Q: What does DFT (PBEsol) give for Br3Cs2I3Pb2 (space group No. 65) (ε_biax = +0.75% in the (010) plane)?
A: The distance from Br to its farthest first-shell neighbor is 3.013 angstrom and the strain along the (010) plane normal is -0.135 %.

Q: What does vdW-DF-cx give for B2NP (space group No. 12)?
A: The average electron effective mass is 0.28 m0.

Q: What does SevenNet-l3i5 (machine-learned potential) give for Ni3Os (space group No. 139) (remark: without LO-TO splitting)?
A: The highest-frequency Γ mode without LO–TO splitting is 308 cm⁻¹.

Task: estimate the DFT (r2SCAN) result for Au2Li (space group No. 164).
Answer: DOS near E_F (about ±0.2 eV) 0.248 states/eV per atom and average Fermi velocity 12.38 10⁵ m/s

Q: What does DFT (LDA) give for CuO2Zn (space group No. 46)?
A: The calculated bandgap is 0.00 eV.

Task: estimate the DFT (PBE) result for CoGeTa (space group No. 129) (in the unit cell of TaPdGe).
Answer: mean NN distance 2.666 angstrom and average distance from the Co site to its 9 nearest neighbors 2.753 angstrom

Q: What does DFT (PBEsol) give for CoCrO4Pt2 (space group No. 12) (remark: doubtful)?
A: The total magnetic moment per atom is 0.37 Bohr magnetons per atom.

Q: What does rev-vdW-DF2 give for CdSe2Zn (space group No. 164) (remark: without LO-TO splitting)?
A: The highest-frequency Γ mode without LO–TO splitting is 189 cm⁻¹.

Task: estimate the PET-OMat-S (machine-learned potential) result for Au2CdGeNi2 (space group No. 187).
Answer: VRH shear modulus G 18.48 GPa, Hill-averaged Young's modulus 52.98 GPa, elastic stiffness coefficient c11 175.8 GPa, elastic stiffness coefficient c12 124.0 GPa, elastic stiffness coefficient c13 99.09 GPa and elastic stiffness coefficient c33 193.5 GPa

In experiments on GeO2 (amorphous), the Young's modulus is 43.1 GPa. In experiments on GeO2 (amorphous, vitreous), the shear modulus is 18.1 GPa (298 K).
Task: estimate the DFT (PBE) result for ideal beta-cristobalite GeO2.
Answer: VRH shear modulus G 31.56 GPa, Hill-averaged Young's modulus 86.23 GPa, elastic stiffness coefficient c11 128.8 GPa, elastic stiffness coefficient c12 96.31 GPa and elastic stiffness coefficient c44 49.17 GPa

In the lab, unstrained NTa (P-6m2) shows a volume of 10.78 Å³/atom (diffraction).
Q: What does SevenNet-0 (machine-learned potential) give for WC-type NTa (ε_biax = +1.5% in the (0001) plane)?
A: The atomic volume is 11.2 Å³ per atom.

Q: What does DFT (PBEsol) give for NbZrMo2Si8 (space group Amm2)?
A: The heat of formation is -0.42 eV/atom.